Simulation summary

Measurements on Mg0.5Zn0.5O (alloy) find a band gap of 4.5 eV (film). With PBEsol, we obtain for MgZnO₂ (No. 156) a computed band gap of 1.53 eV. When bulk Al0.25Ga0.25In0.5P (alloy, F-43m) is measured, the band gap is 2.25 eV (disordered alloy, at direct-indirect crossover composition). Calculations on In₂GaAlP₄(11-20) (No. 156) (slab thickness = 4.0 Å) with HSE06@PBE yield a computed band gap of 2.75 eV. Experiment gives CoFe (phase not stated) a band gap of 0 eV (metallic, no gap). Calculations on CoFe (No. 65) with RPBE yield a computed band gap of 0.00 eV. In the lab, bulk ThOSe (P4/nmm) shows a band gap of 1.65 eV (single crystal, single-crystal optical absorption). With HSE06, we obtain for a (100) slab of ThOSe (thorium oxyselenide) (No. 129) (slab thickness = 6.0 Å) a computed band gap of 2.85 eV. As measured, Si0.5Ge0.5 (alloy, amorphous) has an optical gap of 1.45 eV (film, hydrogenated a-Si,Ge:H, about 50 at.% Ge, glow discharge, Tauc plot). With optB88-vdW, we obtain for zinc-blende SiGe a computed band gap of 0.77 eV. With PBEsol, we obtain for a (001) film of CoP (about 11 Å thick, with As for the outermost P) a computed band gap of 0.00 eV. With PBE0@PBE, we obtain for Sn₃SiS₄Se₄ (No. 1) a computed band gap of 3.22 eV. With PBE0@PBE, we obtain for Cd₂Sn₃O₈ (No. 12) a computed band gap of 3.54 eV. Experiment gives bulk NbN (Fm-3m) a band gap of 0 eV (a metal, no gap). Calculations on the (11-20) surface of δ′-NbN (P63/mmc) (7.5 Å film) with PBE yield a computed band gap of 0.00 eV. Calculations on TlBiSeTe (No. 160) with PBE yield a computed band gap of 0.30 eV. As measured, bulk GeO2 (hexagonal, quartz type, P3121) has a band gap of 6.6 eV. With TPSS, we obtain for α-quartz germania(0001) (No. 154) (slab thickness = 9.5 Å) a computed band gap of 3.90 eV. Calculations on In₅PAsSb₃(11-20) (No. 160) (slab thickness = 8.9 Å) with PBEsol yield a computed band gap of 0.79 eV. When bulk Bi2Se2Te (alloy, R-3m) is measured, the band gap is 0.25 eV (ARPES at 10-80 K). With LDA, we obtain for an atomically thin sheet of tetradymite-type Bi₂Se₂Te (layer count 1) a computed band gap of 1.04 eV. In the lab, bulk ZnSe (wurtzite, P63mc) shows a band gap of 2.8 eV (300 K, direct). With PBEsol, we obtain for wurtzite zinc selenide(10-10) (slab thickness = 10.3 Å) a computed band gap of 1.70 eV. Calculations on Ga₂AlSb₃(11-20) (No. 156) (slab thickness = 6.5 Å) with r²SCAN (remark: doubtful: so small a gap may close between the k-points) yield a computed band gap of 0.04 eV. In the lab, MgGeN2 (Pna21) shows a band gap of 4.28 eV (film, optical transmittance). With GLLB-SC, we obtain for MgGeN₂ (magnesium germanium nitride) (No. 156) a computed band gap of 1.28 eV.